Simulation summary

compound  symmetry  case  method  remark  result  measured
CGaTa₂ MAX phase  P6₃/mmc  Sn_{Ta} center, 1 out of 16  HISS  -  electronic density of states near the Fermi level (within about 0.4 eV) 0.280 states/eV per atom  -
monoclinic I₄In₂RbTl  P2/m  Hg_{Tl} center, 1 out of 4  optPBE-vdW  doubtful: it includes the strain energy of another functional's geometry  energy of substitution 1.61 eV  -
Mg5Pd2Cu  Pbam  Ca substituting for Mg (13-fold site), 1 in 20  r2SCAN  -  electronic density of states near the Fermi level (within about 0.4 eV) 0.328 states/eV per atom  -
tetragonal AuCs₂CuI₆  I4/mmm  (100)-oriented surface, 12.1 Å thick  PBEsol  -  surface energy per unit area 0.10 J m-2  -
rhombohedral InPSZn  R3m  (11-20)-oriented surface, 16.0 Å thick  HSE06  -  surface energy per unit area 0.51 J m-2  -
NiSe  -  (110) film, about 9 Å thick  r2SCAN  -  electronic density of states near the Fermi level (within about 0.2 eV) 0.848 states/eV per atom  -
Y3Fe7Si2  C2/m  neutral Fe-on-Y antisite (16-fold site), 36-atom cell  PBEsol  -  electronic density of states near the Fermi level (within about 0.4 eV) 0.837 states/eV per atom; spin polarization near E_F -25.90 %; total spin moment per cell 35.56 μB; highest spin moment of any atom 2.992 μB  -
BaIn2Te4  P4/nbm  (101) surface, 5.4 Å film  r2SCAN  -  E_vac − E_CBM 3.46 eV  -
orthorhombic AlGaGeMgN₄  Ima2  -  LDA  -  ΔE_mix vs. Amm2 MgGa₂GeN₄ and Amm2 MgAl₂GeN₄ 0.438 meV per atom  -
tetragonal Ag₂BeS₄Sn  I-4  -  PET-MAD-S 1.6 (machine-learned potential)  -  lowest q = 0 optical phonon frequency ν_opt (minus sign if imaginary) 39.58 cm-1  -
trigonal BaMnO₆W  P312  (11-20)-oriented surface, 10.2 Å thick  r2SCAN  -  E_vac − E_CBM 4.55 eV  -
cubic Co₄HfY  F-43m  Lu_{Y} center, 1 out of 4  PBEsol+DMFT  -  largest long-lived d-shell local moment in the paramagnetic state 0.324 μB; largest instantaneous d-shell moment m_inst 1.498 μB  -
rhombohedral AgLaSeTe  R-3m  Bi_{Se} center, 1 out of 8  PBEsol  doubtful: the moment doesn't fit the electron count, so bands are partly filled on this k-mesh  total spin moment per cell 0.779 μB; highest spin moment of any atom 0.177 μB  -
SrAgZnSi2  I-4m2  Al substituting for Zn, 1 in 5  PET-OMat-S (machine-learned potential)  -  energy of substitution 0.03 eV  -
orthorhombic Al₂La₃O₉Ti  Cmmm  neutral V_{O} center (site 3 of 4), periodic cell with 30 atoms  MGGAC  -  electronic density of states near the Fermi level (within about 0.4 eV) 0.151 states/eV per atom; spin polarization near E_F 75.04 %; total spin moment per cell 1.988 μB; highest spin moment of any atom 0.747 μB  -
rhombohedral HfNb₃O₈  R-3m  -  PBEsol+DMFT  -  largest long-lived d-shell local moment in the paramagnetic state 0.683 μB; largest instantaneous d-shell moment m_inst 1.536 μB  -
KBH4  P42/nmc  -  r2SCAN  -  cell volume per atom 12.0 Å³ per atom  volume 12.01 Å³/atom (diffraction)
Mg2Hf2Ti  I4/mmm  (110) surface, 4.2 Å film  LDA  -  electronic density of states near the Fermi level (within about 0.2 eV) 1.161 states/eV per atom  -
A15 Cr₃Si  -  Ta_{Cr} center, 1 out of 24  LDA  doubtful: it includes the strain energy of another functional's geometry  energy of substitution 0.72 eV  -
hexagonal LaBr3  P63/m  Cl substituting for Br, 1 in 18  HSE06  -  calculated widest DOS gap near the Fermi level E_F 4.660 eV; calculated HOMO-LUMO gap 4.660 eV  undoped LaBr3 (P63/m): band gap 5.9 eV
Ti3MoSi4  Cmc21  neutral Mo vacancy, 32-atom cell  r2SCAN  -  average outward displacement of the defect's nearest neighbors -0.089 Å; maximum host-atom displacement 0.129 Å  -
orthorhombic Mo₄TaW₃  Pmmm  Re_{Mo} center (next to 8 W), 1 out of 16  SG4  -  electronic density of states near the Fermi level (within about 0.4 eV) 0.479 states/eV per atom  -
monoclinic Al₄CoPtRh  C2/m  -  r²SCAN+rVV10  -  cell volume per atom 14.0 Å³ per atom  -
hexagonal BaIr  P6₃/mmc  neutral V_{Ir} center (site 1 of 2), periodic cell with 32 atoms  r²SCAN+SOC  -  electronic density of states near the Fermi level (within about 0.4 eV) 1.086 states/eV per atom  -